DFT results

DD-r2SCANH with spin-orbit coupling gives chalcopyrite AlAgS2 a theoretical band gap of 3.78 eV. In experiments on it, the band gap is 3.13 eV (single crystal, room-temperature gap).
r2SCAN+rVV10 predicts that Li5CCl [P4/mmm] has a theoretical band gap of 0.07 eV.